Calculated properties

compound  symmetry  case  theory  remark  net magnetization [μ_B/atom]  experiment
FePdCu2  I-4m2  spins parallel  HISS  -  0.89  -
trigonal PdCo₄Fe  #156  -  SCAN+rVV10  -  1.72  -
rhombohedral NiBa₃O₄  #167  +1% biaxial strain in the (0001) plane, other dimensions held  GGA-PBEsol  -  0.25  -
orthorhombic MoWV₂S₈  #44  -  OFR2  -  0.15  -
tetragonal NiPt₄Fe₅  #123  +1.5% uniaxial strain along [001], other dimensions held  r²SCAN  -  1.78  -
orthorhombic Co₂AlNb  #38  -  GGA-PBEsol  -  0.06  Co2AlNb (Fm-3m): saturation moment per atom 0.3375 μB
FeHgO  C2/m  spins alternating (010) planes  GGA-PBEsol  -  0.00  -
tetragonal Ni₂Pt₂Co₃Mn  #115  at 8 GPa  r2SCAN+rVV10  -  1.43  -
CrIn  Fd-3m  -  r2SCAN+rVV10  -  0.00  -
tetragonal Co₂Pt₅Zr  #139  spins ferromagnetic  OFR2  -  0.57  -
monoclinic RhCrCoSe₄  #8  spins 120° spiral  AM05  -  0.00  -
NiAsO2  P1  spins ferromagnetic  HSE  -  0.25  -
tetragonal Mn₂LaBaS₅  #123  -  HSE12s  -  1.00  -
cubic Cu₃V  #221  -  WC  -  0.74  -
tetragonal Sn₂Mn₂La  #139  -  HISS  -  0.00  -
RbTiBr3  P63/mmc  -2.4% biaxial strain in the (11-20) plane, other dimensions held  HSE  doubtful: the k-mesh, or the interpolation on it, may be too coarse  0.20  -